{"formula": "tetragonal LiIrSn4", "sg": "I4/mcm", "xc": "r2SCAN", "magnetization M [μ_B/atom]": 0.00}
{"formula": "monoclinic Cu2Al2TeSe3", "sg": "C2", "case": "(11-1) facet", "xc": "r2SCAN", "surface energy γ [J/m²]": 0.42}
{"formula": "half-Heusler ZrPtSn", "xc": "r2SCAN+rVV10", "crystal density [g/cc]": 10.47, "energy above the convex hull of competing phases [meV atom⁻¹]": -252, "cohesive energy per atom [eV per atom]": 6.34}
{"formula": "Pr2ZnBi4", "sg": "P-4m2", "xc": "r2SCAN+rVV10", "V/N [Å³ per atom]": 29.7}
{"formula": "cubic NdCu4Ag", "sg": "F-43m", "case": "(100) facet", "xc": "r2SCAN+rVV10", "surface energy γ [J/m²]": 1.67}
{"formula": "tetragonal Hf4AlP", "sg": "I422", "xc": "r2SCAN+rVV10", "shear elastic modulus [GPa]": 97, "E-modulus [GPa]": 236}
{"formula": "NbTe5", "sg": "Cmcm", "case": "(010) surface", "xc": "r2SCAN+rVV10", "work function [eV]": 4.24}
{"formula": "rhombohedral Ba2CuO2Br", "sg": "R-3m", "measured": "volume 25.94 Å³/atom (diffraction)", "xc": "r2SCAN", "V/N [Å³ per atom]": 26.1}
{"formula": "cubic ZrCu4Ag", "sg": "F-43m", "case": "(111) facet", "xc": "the study of adsorption in HSE06+D4 (starting from r2SCAN's structures)", "sulfur adsorption energy E_ads at the HSE06-D4 level [eV]": -3.03}
{"formula": "cubic Sc3PbN", "sg": "Pm-3m", "case": "partner: Ag(001), face: (1 0 0)", "xc": "r2SCAN", "adhesion work on the Ag(001) surface (r2SCAN meta-GGA) [J/m²]": 1.71}
{"formula": "orthorhombic La3Ni3Si7", "sg": "Amm2", "xc": "r2SCAN", "B_0 [GPa]": 115}
{"formula": "orthorhombic HgTa2O6", "sg": "Pbcn", "xc": "r2SCAN+rVV10", "ΔH_f [eV per atom]": -2.52}
{"formula": "monoclinic La2FeGaO6", "sg": "P2_1/c", "xc": "HSE06", "theoretical smallest direct gap [eV]": 3.71, "theoretical band gap including spin-orbit coupling [eV]": 3.70}
{"formula": "rock-salt lanthanum arsenide", "sg": "Fm-3m", "case": "(100) facet", "xc": "r2SCAN", "work function [eV]": 3.79}
{"formula": "rhombohedral KSmO2", "sg": "R-3m", "xc": "HSE06", "remark": "4f levels left out", "theoretical smallest direct gap [eV]": 5.42, "theoretical band gap including spin-orbit coupling [eV]": 5.22}
{"formula": "wurtzite boron phosphide", "sg": "P6_3mc", "xc": "HSE06 with spin-orbit coupling where it matters, averaged at 300 K, over all directions", "HSE06 mean hole effective mass m_h* [m_0]": 0.45}
{"formula": "triclinic Ba2V2O7 (barium pyrovanadate)", "sg": "P-1", "xc": "r2SCAN+U", "ΔH_f [eV per atom]": -2.96}
{"formula": "orthorhombic magnesium germanium nitride", "case": "(110) facet", "xc": "PBEsol", "remark": "may be polar", "surface energy γ [J/m²]": 1.98}
{"formula": "La4Ir2Br", "sg": "R-3m", "xc": "r2SCAN+D4", "crystal density [g/cc]": 7.60, "energy above the convex hull of competing phases [meV atom⁻¹]": 22, "DOS(E_F) [per eV per atom]": 0.58}
{"formula": "defect chalcopyrite zinc aluminum telluride", "xc": "G0W0 from r2SCAN (with r2SCAN's spin-orbit coupling added)", "theoretical G0W0+SOC direct band gap [eV]": 2.77, "theoretical E_g,dir − E_g (G0W0+SOC) [eV]": 0.09}
{"formula": "tetragonal Hf4MoIr3", "sg": "I4/mmm", "xc": "r2SCAN", "ΔH_f [eV per atom]": -0.87}
{"formula": "monoclinic AgBi5Nb4O18", "sg": "Cm", "xc": "r2SCAN+rVV10", "theoretical electronic band gap [eV]": 2.32}
{"formula": "monoclinic BiCd2AlO6", "sg": "P2_1/c", "xc": "an optimally tuned hybrid (PBE-based, with a spin-orbit correction)", "theoretical optimally tuned hybrid-functional separation between the lowest direct gap and the fundamental gap [eV]": 0.00}
{"formula": "triclinic KTe2F9", "sg": "P-1", "xc": "r2SCAN+rVV10", "ΔH_f [eV per atom]": -2.48}